SevenNet-0 (machine-learned potential) run on Ni9Fe2Mn [P-3m1, No. 164], uniaxial [1-100] strain of +0.75% finished: average volume per atom = 11.1 Å³ per atom
PBE run on BiSbO4 [Cmmm, No. 65], uniaxial [001] strain of +1.6% finished: average volume per atom = 14.8 Å³ per atom; vs expt.: unstrained BiSbO4 (C2/c): volume = 12.86 Å³/atom (293 K, diffraction)
PET-OMat-S (machine-learned potential) run on AlLaGe [I41md, No. 109], uniaxial [110] strain of +1.5% finished: average volume per atom = 23.9 Å³ per atom; vs expt.: unstrained AlLaGe (I41md): volume = 23.23 Å³/atom (diffraction)
LDA+U run on Sr2MgWO6 [I4/m] finished: average volume per atom = 11.8 Å³ per atom
PET-MAD-S 1.6 (machine-learned potential) run on P2O3 [P42/mcm] finished: average volume per atom = 10.8 Å³ per atom; vs expt.: P2O3 (P21/m): volume = 16.60 Å³/atom (diffraction)
r²SCAN+rVV10 run on ReMoS4 [P-6m2, No. 187] finished: average volume per atom = 18.1 Å³ per atom
PBEsol run on NiTiSi4 [P2/c, No. 13], at 10 GPa finished: average volume per atom = 12.2 Å³ per atom
PET-OMAD-S (machine-learned potential) run on WS2 [P21/c], -1% uniaxial strain along [001] finished: average volume per atom = 16.6 Å³ per atom; vs expt.: unstrained WS2 (R3m): volume = 17.74 Å³/atom (diffraction)
PBEsol run on spinel Rh2MgO4, uniaxial [001] strain of -2% finished: average volume per atom = 11.0 Å³ per atom; vs expt.: unstrained Rh2MgO4 (Fd-3m): volume = 11.08 Å³/atom (diffraction)
PBEsol run on rutile ZnF2 [P42/mnm] finished: average volume per atom = 11.6 Å³ per atom; vs expt.: volume = 11.56 Å³/atom (293 K, diffraction)
PET-OMat-S (machine-learned potential) run on Cd2ZnS3 [Imm2], at 6 GPa finished: average volume per atom = 22.0 Å³ per atom
vdW-DF run on AuH [P63mc, No. 186] (remark: doubtful) finished: average volume per atom = 13.7 Å³ per atom
PET-OMat-S (machine-learned potential) run on PdFeB2 [Amm2, No. 38] finished: average volume per atom = 9.3 Å³ per atom
PBEsol run on SnIn [P63/mmc, No. 194], -1% isotropic strain within the (11-20) plane finished: average volume per atom = 28.0 Å³ per atom
CHGNet 0.3.0+D3(BJ) (machine-learned potential) run on ScF3 [Pm-3m] finished: average volume per atom = 16.6 Å³ per atom; vs expt.: volume = 16.15 Å³/atom (300 K, diffraction)
MACE-MPA-0 (machine-learned potential) run on AlRu2Mo [Fm-3m, No. 225] finished: average volume per atom = 14.3 Å³ per atom
revTPSS run on ordered Sn0.6Ge0.4 [P4/mbm, No. 127], uniaxial [110] strain of +0.5% finished: average volume per atom = 23.2 Å³ per atom
PBEsol run on ZnMnS2 [Cm, No. 8], +1.5% isotropic strain within the (010) plane finished: average volume per atom = 19.8 Å³ per atom
PET-OMat-S (machine-learned potential) run on B6AsSb5 [P3m1, No. 156] finished: average volume per atom = 17.6 Å³ per atom
PET-MAD-S 1.6 (machine-learned potential) run on AuSb2 [Pa-3, No. 205] finished: average volume per atom = 25.7 Å³ per atom; vs expt.: volume = 24.60 Å³/atom (diffraction)
PBEsol run on TiZrCa2O6 [P4mm, No. 99] finished: average volume per atom = 13.0 Å³ per atom
PET-MAD-S 1.6 (machine-learned potential) run on Ga2In4P3As3 [Cm, No. 8], -1.5% isotropic strain within the (001) plane finished: average volume per atom = 24.6 Å³ per atom
PBE+U run on Zn10CdGd [Imma, No. 74] finished: average volume per atom = 16.8 Å³ per atom
r2SCAN run on tetragonal Ruddlesden-Popper Hf2Sr3O7, at 4.5 GPa finished: average volume per atom = 14.2 Å³ per atom
PBEsol run on HfCr3N4 [Cmmm] finished: average volume per atom = 9.4 Å³ per atom
PBE run on TaSbO5 [Cmcm, No. 63] finished: average volume per atom = 14.1 Å³ per atom
SevenNet-0 (machine-learned potential) run on ordered PtGe0.125Si0.875 [Pm, No. 6], +2.4% isotropic strain within the (001) plane finished: average volume per atom = 15.8 Å³ per atom
PBEsol run on Ga7N2P3As2 [Imm2, No. 44] finished: average volume per atom = 17.9 Å³ per atom
MACE-MPA-0 (machine-learned potential) run on LuLaRb2S4 [C2/m, No. 12] finished: average volume per atom = 28.8 Å³ per atom
PET-OMAD-S (machine-learned potential) run on Ti2ZrHfN4 [Cmmm, No. 65], +1.5% isotropic strain within the (001) plane finished: average volume per atom = 10.8 Å³ per atom
LDA run on CsNS [Amm2, No. 38] finished: average volume per atom = 23.4 Å³ per atom
PBEsol run on cubic spinel In2ZnO4 finished: average volume per atom = 12.7 Å³ per atom